First-principles data

Task: estimate the DFT (PBEsol) result for SrCu<sub>4</sub>CS (P-6m2, hexagonal).
Answer: average DOS within approximately ±0.2 eV of the Fermi level 0.235 states/eV per atom

Q: What does SG4 give for TaVPd (P4mm) (at 4.5 GPa)?
A: The calculated bandgap energy is 0.00 eV.

Q: What does DFT-LDA give for Al<sub>6</sub>Co<sub>5</sub>Pt (Cmmm, orthorhombic) (remark: doubtful: it includes the strain energy of another functional's geometry)?
A: The E<sub>f</sub> is -0.70 eV atom⁻¹.

Task: estimate the HSE03 result for SnIn<sub>2</sub>Pt<sub>4</sub>Ca (R-3m, rhombohedral).
Answer: cell volume per atom 18.7 Å^3/atom

In experiments on unstrained CdRbCO3F (P-6m2), the optical gap is 5.05 eV (powder, diffuse reflectance).
Task: estimate the BLYP result for CdRbCO<sub>3</sub>F (P-6m2, hexagonal) (fixed KCdCO<sub>3</sub>F cell).
Answer: calculated lowest direct bandgap 1.583 eV

Task: estimate the DFT-LDA result for gold silver telluride (AuAg2Te2) (C2/m, no. 12) (remark: doubtful: it includes the strain energy of another functional's geometry).
Answer: E<sub>f</sub> 0.12 eV atom⁻¹

Task: estimate the DFT-LDA result for nickel monogermanide (C2/m, monoclinic) ((001) biaxial strain, ε<sub>∥</sub> = +1.5%, ε<sub>⊥</sub> = 0).
Answer: average DOS within approximately ±0.2 eV of the Fermi level 0.434 states/eV per atom

Task: estimate the PET-OMat-S (machine-learned potential) result for Ni<sub>5</sub>Co<sub>4</sub>Mo<sub>3</sub> (P4/mmm, tetragonal).
Answer: cell volume per atom 11.7 Å^3/atom

Task: estimate the PBE0 result for SnLi<sub>2</sub>GeTe<sub>4</sub> (Cm, monoclinic).
Answer: calculated bandgap energy 1.79 eV

Task: estimate the PBE+U result for Pb2CdV6O18 (R3m).
Answer: E<sub>f</sub> -2.12 eV atom⁻¹

Task: estimate the TPSSh result for AlInLi<sub>2</sub>S<sub>2</sub>TeSe (P1, triclinic).
Answer: calculated bandgap energy 2.88 eV

Q: What does rev-vdW-DF2 give for TiZrTe<sub>4</sub> (P2/m, monoclinic) (+2% [001] uniaxial strain)?
A: The average DOS within approximately ±0.2 eV of the Fermi level is 0.373 states/eV per atom, the E(ε) − E(0) is 2.423 meV/atom and the uniaxial stress (+ tensile, − compressive) is 1.415 GPa.

Q: What does DFT (PBEsol) give for Cd6S3Se2Te (R3m)?
A: The E<sub>f</sub> is -0.53 eV atom⁻¹.

Task: estimate the r2SCAN meta-GGA result for Co<sub>7</sub>Zr (Fm-3m, cubic).
Answer: c<sub>44</sub> 130.8 GPa, maximum site-projected spin moment 2.013 μ_B, Hill-averaged Poisson ratio 0.287, aggregate compressional wave velocity V<sub>P</sub> 5.740 km/s, speed of sound (shear waves, polycrystal) 3.136 km/s and Debye characteristic temperature from elastic data 453.6 K

Task: estimate the SevenNet-0 (machine-learned potential) result for V<sub>5</sub>Ta<sub>4</sub> (P-3m1, trigonal).
Answer: E<sub>f</sub> -0.01 eV atom⁻¹

Task: estimate the DFT-LDA result for Ni<sub>7</sub>Si (Fm-3m, cubic).
Answer: magnetic moment per atom 0.26 μB/atom